First-principles data

| Compound | Symmetry | System | Method | Remark | Result | expt. |
|---|---|---|---|---|---|---|
| orthorhombic bismuth(III) selenide | - | (001) biaxial strain, ε = -0.75% | HSE06 | - | theoretical minimum direct energy gap 1.542 eV | unstrained Bi2Se3 (tetradymite, R-3m): band gap 0.27 eV (298 K) |
| Ba2Zn2PBiO | Cm | - | PBEsol | doubtful: the gap is so narrow that the bands may be crossed or inverted | theoretical minimum direct energy gap 0.105 eV | - |
| ordered Hg₀.₂Mg₀.₈Se₀.₄Te₀.₆ | R3m | ε_[112̄0] = +1.6%, uniaxial | HSE06 | - | theoretical minimum direct energy gap 1.496 eV; hole conductivity effective mass (directional harmonic mean) 0.307 m0 | - |
| Pb4ZnS5 | I4 | - | B1WC | - | theoretical minimum direct energy gap 1.973 eV | - |
| ordered Ga₀.₆Al₀.₄P₀.₈As₀.₂ | R3m | constrained to the In₃Al₂P₄As lattice | r2SCAN | - | theoretical minimum direct energy gap 0.952 eV | - |
| Pb₄CdTe₅ | I4/mmm | (001) biaxial strain, ε = +2% | HSE06 | - | theoretical minimum direct energy gap 1.383 eV; E_strain 8.093 meV per atom; average of the two in-plane principal stresses (tension taken as positive) 1.877 GPa | - |
| MgCd₂Zn₃Te₆ | P3m1 | - | HSE06 | - | theoretical minimum direct energy gap 1.817 eV; hole conductivity effective mass (directional harmonic mean) 0.319 m0 | - |
| Sr₈Te₃SeH₈ | C2/m | - | DD-r²SCANH | - | theoretical minimum direct energy gap 3.063 eV | - |
| ordered YGa₂Al₀.₅In₀.₅N₄ | Amm2 | - | HSE06 | - | theoretical minimum direct energy gap 2.697 eV; median optical transition energy 7.393 eV | - |
| KInSe₂ | R3̄m | - | HSE06 | - | theoretical minimum direct energy gap 2.176 eV; hole conductivity effective mass (directional harmonic mean) 0.540 m0; modulus of rigidity (Hill average) 20.82 GPa; Young's modulus (Voigt–Reuss–Hill average) 53.24 GPa; C11 72.09 GPa; C12 32.80 GPa | KInSe2 (C2/c): optical gap 2.71 eV (at an unstated temperature, from a Tauc plot of absorption, on a film) |
| CaB₂F₈ | P3̄m1 | (0001) biaxial strain, ε = +0.8% | r²SCAN0 | - | theoretical minimum direct energy gap 11.47 eV | - |
| ordered Hg₀.₂₅Cd₀.₇₅S₀.₈₇₅Se₀.₁₂₅ | P3m1 | (112̄0) plane strained biaxially by +2%, remaining dimensions unchanged | r2SCAN | - | theoretical minimum direct energy gap 0.584 eV | - |